Calculated properties

Task: estimate the PBE result for Cs4PbCTe (R3m).
Answer: volume 58.5 Å³ per atom

Q: What does optB86b-vdW give for NbWAl6 (P4/mmm) (at 16 GPa)?
A: The volume is 14.0 Å³ per atom.

Q: What does PET-OMat-S (machine-learned potential) give for Pb6S3Se2Te (P2/m)?
A: The volume is 29.5 Å³ per atom.

Task: estimate the PET-OMAD-S (machine-learned potential) result for Al3GaO6 (Cm) (under biaxial strain of +3% in the (010) plane).
Answer: volume 10.2 Å³ per atom

Task: estimate the PBEsol result for KLaSn2O6 (I-42m) (-2.25% biaxial strain in the (001) plane).
Answer: volume 12.9 Å³ per atom

Task: estimate the SevenNet-0 (machine-learned potential) result for SrFe2SnO6 (P4/mmm) (at 8 GPa).
Answer: volume 11.2 Å³ per atom

Q: What does PET-OMAD-S (machine-learned potential) give for CSi7 (Pm)?
A: The volume is 17.2 Å³ per atom.

Task: estimate the r2SCAN+D3(BJ) result for WZrS3Se (P3m1) (under biaxial strain of -2.4% in the (0001) plane).
Answer: volume 19.9 Å³ per atom

Task: estimate the PET-OMAD-S+D3(BJ) (machine-learned potential) result for Se (P3_121) (uniaxial strain ε = -2% along [11-20]).
Answer: volume 22.1 Å³ per atom
In experiments on unstrained Se (P3121), the volume is 27.26 Å³/atom (diffraction).

Q: What does PET-OMat-S (machine-learned potential) give for In3GaO6 (R32) (under biaxial strain of +2.25% in the (10-10) plane)?
A: The volume is 12.8 Å³ per atom.

Q: What does SevenNet-l3i5+D3(BJ) (machine-learned potential) give for BiScAl2O6 (I-42m)?
A: The volume is 10.0 Å³ per atom.

Q: What does PBEsol give for ScInO3 (P6_3/mmc)?
A: The volume is 12.9 Å³ per atom.

Task: estimate the LDA result for CoCuAl5 (Cm).
Answer: volume 13.7 Å³ per atom

Q: What does LDA give for LuAgZnP2 (P3m1)?
A: The volume is 17.6 Å³ per atom.

Q: What does PET-OMAD-S (machine-learned potential) give for B1 AlN?
A: The volume is 8.3 Å³ per atom.
As measured, AlN (P63mc) has a volume of 10.43 Å³/atom (diffraction).

Q: What does PBE+D3(BJ) give for TaTe2 (R3m)?
A: The volume is 25.6 Å³ per atom.
In the lab, TaTe2 (C2/m) shows a volume of 26.32 Å³/atom (diffraction).

Task: estimate the PBEsol result for SnSi4C5 (R3m) (under biaxial strain of +0.75% in the (10-10) plane).
Answer: volume 11.5 Å³ per atom

Q: What does PET-OMat-S (machine-learned potential) give for 4H-C (uniaxial strain ε = +1.6% along [0001])?
A: The volume is 5.8 Å³ per atom.
When unstrained C (Fd-3m) is measured, the volume is 5.67 Å³/atom (diffraction).

Q: What does PBEsol give for GeSiN2O (Cc)?
A: The volume is 12.9 Å³ per atom.

Task: estimate the LDA result for La2Si3O9 (P6_3/m).
Answer: volume 13.8 Å³ per atom

Q: What does PBE give for ErNiSn (Pnma)?
A: The volume is 20.0 Å³ per atom.
Experiment gives ErNiSn (Pnma) a volume of 19.88 Å³/atom (diffraction).

Task: estimate the PBE result for Ta5O12 (C2).
Answer: volume 17.0 Å³ per atom

Q: What does SevenNet-l3i5 (machine-learned potential) give for LiMgZnMn3O8 (R3m)?
A: The volume is 10.7 Å³ per atom.

Q: What does r2SCAN give for Li2AgSb (F-43m)?
A: The volume is 18.0 Å³ per atom.
Experiment gives Li2AgSb (F-43m) a volume of 17.83 Å³/atom (diffraction).